First-principles data

Si₃Bi₄ in P4̄3m, no. 215, P = 2 GPa by DFT-HSE06 -> theoretical direct band gap 0.446 eV
silver bismuth sulfide in P4mm, no. 99 by DFT-r2SCAN -> E_f -0.25 eV/atom; vs lab value: AgBiS2 (phase not stated): formation enthalpy -118.6 kJ/mol (298 K, EMF)
Eu₂PBr in R3̄m, no. 166 by BEEF-vdW -> mean Fermi velocity ⟨vF⟩ 0.495 10⁵ m/s, spin polarization near the Fermi level 98.20 %, largest local spin magnetic moment μ_spin 6.616 Bohr magnetons
Pu4SeS3 in Pm-3m, +1.6% biaxial strain in the (001) plane by SevenNet-l3i5 (machine-learned potential) -> elastic strain energy 5.925 meV atom⁻¹, mean in-plane normal stress in the tension-positive convention 2.533 GPa
CrFe₅Al₂ in I4/mmm, no. 139, under uniaxial strain of -1.2% in the [001] direction by DFT-PBEsol -> elastic strain energy 0.907 meV atom⁻¹, uniaxial stress (tension positive) -2.395 GPa
TiNbMoCu in Pmmm, no. 47, (001) in-plane biaxial strain of +1.5% by LAK -> density of states within about 0.4 eV of the Fermi energy 0.833 states/eV per atom
Ag₂ZnGeS₂Se₂ in Fmm2, no. 42 by MACE-MPA-0+D3(BJ) (machine-learned potential) -> E_f -0.34 eV/atom
Y4Si5Ge3 in C2, on the lattice of Y4Sn3Si5 by r2SCAN+SOC -> density of states within about 0.4 eV of the Fermi energy 0.403 states/eV per atom
B3 magnesium telluride, P = 3 GPa by DFT-PBEsol -> theoretical direct band gap 2.669 eV; vs lab value: MgTe (F-43m) at ambient pressure: band gap 3.5 eV (quoted in the Experimental column of Table 1)
Au₂SnTe₃ in Cmc2₁, no. 36 by SCAN -> density of states within about 0.4 eV of the Fermi energy 0.338 states/eV per atom
Lu₂AsTe in P6̄m2, no. 187 by DFT-r2SCAN -> volume per atom 25.3 Å^3/atom
Ti₄RuAlC₂ in P6̄m2, no. 187, at the lattice parameters of Zr₄RuAlC₂ by MS1 -> density of states within about 0.2 eV of the Fermi energy 0.699 states/eV per atom
CsGdO₂ in P6₃/mmc, no. 194, (0001) in-plane biaxial strain of +4.5% by DFT-PBEsol -> largest local spin magnetic moment μ_spin 6.772 Bohr magnetons, elastic strain energy 45.31 meV atom⁻¹, mean in-plane normal stress in the tension-positive convention 8.286 GPa
Pb₂AuO₂I in R3̄m, no. 166 by DFT-r2SCAN -> theoretical direct band gap 2.120 eV
Si₃As₄ in P4̄3m, no. 215, under uniaxial strain of -4.5% in the [111] direction by PET-MAD-S 1.6 (machine-learned potential) -> elastic strain energy 18.32 meV atom⁻¹, uniaxial stress (tension positive) -5.907 GPa
V₂Pd₃Au₃ in Fmmm, no. 69 by r2SCAN+rVV10 -> magnetic moment per atom 0.66 Bohr magnetons per atom